tetragonal NbTaLi<sub>2</sub>O<sub>6</sub> (No. 83), at 1.5 GPa / DFT (PBE) / V/N: 11.5 Å^3/atom
Sr2HfTiO6 (I4/m) / LDA+U / electron band mass: 0.75 m_e
cubic GaCuCo<sub>3</sub> (No. 198) / DFT (PBE) / V/N: 11.9 Å^3/atom
tetragonal PtTe (No. 131) / WC / calculated bandgap energy: 0.00 eV; vs observed: PtTe (R-3m): band gap = 0 eV (a metal, no gap)
monoclinic CrKAs<sub>2</sub>S<sub>7</sub> (No. 5), +2.4% biaxial strain in the (001) plane, other dimensions held / DFT (PBE) / total magnetic moment per atom: 0.27 μB per atom
orthorhombic PbGaCu<sub>6</sub> (No. 25) / DFT (PBEsol) / calculated bandgap energy: 0.00 eV
orthorhombic Co<sub>7</sub>VHf (No. 67) / DFT (PBE) / V/N: 12.1 Å^3/atom
ordered W<sub>0.75</sub>Mo<sub>0.25</sub>Se<sub>2</sub>, isolated sheet / HSE06@PBE / CBM depth below vacuum: 3.20 eV
TiGeO4 (Cmmm), at 2.5 GPa / DFT (PBEsol) / calculated lowest direct band-gap energy E<sub>dir</sub>: 1.230 eV
monoclinic VSn<sub>2</sub>SiGe<sub>4</sub> (No. 6), on the lattice of Sn2PbSiGe4 / r2SCAN meta-GGA / DOS near E<sub>F</sub> (about ±0.2 eV): 0.413 states/eV per atom / spin polarization ratio near the Fermi energy: 38.55 % / maximum spin magnetic moment on a single atom: 1.488 Bohr magnetons
cubic PtHfSi (No. 216) / DFT (PBEsol) / V/N: 18.4 Å^3/atom; vs observed: PtHfSi (Pnma): volume = 15.91 Å³/atom (diffraction)
Ni4GeSi3 (Pm), +1% biaxial strain in the (001) plane / DFT (PBE) / maximum first-shell bond length around nickel: 2.844 Å / lattice strain perpendicular to the (001) planes: -0.905 %